HgTaO3 [Pm-3m] by SevenNet-0 (machine-learned potential) -> compression modulus 175 GPa
LuPtSn$_2$ [P4/mmm] by PET-OMat-S (machine-learned potential) -> compression modulus 97 GPa
fcc Zr by LAK -> compression modulus 85 GPa; vs experiment: Zr (alpha (hcp), P63/mmc): bulk modulus 93.55 GPa (hydrostatic synchrotron XRD in diamond anvil cell)
Si$_4$Ta$_3$W [Pmm2] by PET-MAD-S 1.6 (machine-learned potential) (remark: doubtful: it relaxed to a cell whose proportions differ from the given one's by over 8%) -> compression modulus 185 GPa
zinc-blende CdS [F-43m] by Stillinger-Weber (force field) -> compression modulus 61 GPa; vs experiment: CdS (P63mc): bulk modulus 62 GPa
Al$_2$C$_3$Hf$_5$ [R-3m] by PET-OMat-S (machine-learned potential) -> compression modulus 148 GPa
BeMgS$_4$ [P2$_1$/c] by PET-OMAD-S (machine-learned potential) -> compression modulus 77 GPa
AsMgNa [P4/nmm] by PBEsol -> compression modulus 35 GPa
BLiSe$_4$Si [I-4] by SevenNet-l3i5 (machine-learned potential) -> compression modulus 30 GPa
PtSiV [F-43m] by PBEsol -> compression modulus 188 GPa
CSiSnTa [Pmn2$_1$] by MACE-MPA-0 (machine-learned potential) (remark: doubtful: it relaxed to a cell whose proportions differ from the given one's by over 8%) -> compression modulus 131 GPa
Co$_2$Ni$_4$PdPt [Pmmm] by MACE-MPA-0 (machine-learned potential) -> compression modulus 203 GPa
O$_6$PPbSb [P312] by MACE-MPA-0 (machine-learned potential) -> compression modulus 107 GPa
GaSSeTl [P4/mmm] by PET-OMat-S (machine-learned potential) -> compression modulus 51 GPa
ordered Mg$_{0.5}$Zn$_{0.5}$Sn$_{0.5}$Si$_{0.5}$O$_3$ [R3] by rigid-ion Morse (force field) -> compression modulus 167 GPa
AgTa$_3$W$_4$ [Pm] by SevenNet-0 (machine-learned potential) -> compression modulus 243 GPa